{"formula": "Th₂N₂Se", "sg": "P-3m1, #164", "case": "+1% uniaxial strain along [1-100]", "xc": "r2SCAN", "remark": "without LO-TO splitting", "highest zone-center phonon [cm⁻¹]": 492}
{"formula": "Si₄C₃Ge", "sg": "Pmm2, #25", "case": "at 3 GPa", "xc": "PBEsol", "remark": "without LO-TO splitting", "highest zone-center phonon [cm⁻¹]": 816}
{"formula": "Ti₃Mo₂", "sg": "R-3m, #166", "xc": "PBEsol", "remark": "without LO-TO splitting", "highest zone-center phonon [cm⁻¹]": 251}
{"formula": "IrAl₅", "sg": "Pmmm, #47", "xc": "PBEsol", "remark": "without LO-TO splitting", "highest zone-center phonon [cm⁻¹]": 402}
{"formula": "Sc2HfInC", "sg": "P4/mmm", "case": "+0.5% uniaxial strain along [110]", "xc": "PBEsol", "remark": "without LO-TO splitting", "highest zone-center phonon [cm⁻¹]": 554}
{"formula": "Ba₂LaNbO₆", "sg": "R-3, #148", "case": "-1.6% biaxial strain in the (0001) plane", "xc": "r2SCAN", "remark": "without LO-TO splitting", "highest zone-center phonon [cm⁻¹]": 784}
{"formula": "NaAgHgSiTe₄", "sg": "I-4, #82", "xc": "PBEsol", "remark": "without LO-TO splitting", "highest zone-center phonon [cm⁻¹]": 344}
{"formula": "MgZr₄Ag", "sg": "P4/mmm, #123", "xc": "EAM (force field)", "remark": "without LO-TO splitting", "highest zone-center phonon [cm⁻¹]": 286}
{"formula": "ScPtPd₂", "sg": "P4/mmm, #123", "xc": "PBEsol", "remark": "without LO-TO splitting", "highest zone-center phonon [cm⁻¹]": 222}
{"formula": "Ti₃Te₂Se", "sg": "R32, #155", "case": "on the lattice of Zr3Te2Se", "xc": "optB88-vdW", "remark": "without LO-TO splitting", "highest zone-center phonon [cm⁻¹]": 208}
{"formula": "BaCuZnIn", "sg": "R3m, #160", "xc": "HSE06", "remark": "without LO-TO splitting", "highest zone-center phonon [cm⁻¹]": 172}
{"formula": "Pt₃Cu₂", "sg": "R-3m, #166", "case": "at 16 GPa", "xc": "PBEsol", "remark": "without LO-TO splitting", "highest zone-center phonon [cm⁻¹]": 284}
{"formula": "BaPdH₆", "sg": "R-3m, #166", "case": "on the lattice of SrPdH6", "xc": "HSE06", "remark": "without LO-TO splitting", "highest zone-center phonon [cm⁻¹]": 2077}
{"formula": "double perovskite strontium aluminum niobate", "case": "+0.5% biaxial strain in the (110) plane", "xc": "r2SCAN", "remark": "without LO-TO splitting", "highest zone-center phonon [cm⁻¹]": 841}
{"formula": "MoGaB4", "sg": "Immm", "xc": "PBEsol", "remark": "without LO-TO splitting", "highest zone-center phonon [cm⁻¹]": 938}
{"formula": "Hf2Pb", "sg": "Cmcm", "xc": "PBEsol", "remark": "without LO-TO splitting", "highest zone-center phonon [cm⁻¹]": 156}
{"formula": "GeSbTe₃", "sg": "R3m, #160", "xc": "LDA", "remark": "without LO-TO splitting", "highest zone-center phonon [cm⁻¹]": 186}
{"formula": "ScZn2", "sg": "P6/mmm", "case": "-2% biaxial strain in the (0001) plane", "xc": "r2SCAN", "remark": "without LO-TO splitting", "highest zone-center phonon [cm⁻¹]": 245}
{"formula": "YPd₂Al", "sg": "P6₃/mmc, #194", "case": "at 6 GPa", "xc": "HSE06", "remark": "without LO-TO splitting", "highest zone-center phonon [cm⁻¹]": 305}
{"formula": "α-bismuth sesquioxide", "sg": "P2₁/c, #14", "case": "at 5 GPa", "xc": "PBEsol", "remark": "without LO-TO splitting", "highest zone-center phonon [cm⁻¹]": 532}
{"formula": "zinc blende ZnSe", "xc": "LDA+U", "remark": "without LO-TO splitting", "highest zone-center phonon [cm⁻¹]": 220, "experiment": "highest zone-centre phonon 205 cm⁻¹ (zinc blende, powder, 300 K, Raman scattering)"}
{"formula": "L12 Ni3Pd", "sg": "Pm-3m", "xc": "PBEsol", "remark": "without LO-TO splitting", "highest zone-center phonon [cm⁻¹]": 277}
{"formula": "sodium lanthanum titanate", "sg": "C2/m, #12", "xc": "PBEsol", "remark": "without LO-TO splitting", "highest zone-center phonon [cm⁻¹]": 849}
{"formula": "Y₆C₃Se₂S", "sg": "C2/m, #12", "case": "+1% biaxial strain in the (001) plane", "xc": "PBEsol", "remark": "without LO-TO splitting", "highest zone-center phonon [cm⁻¹]": 444}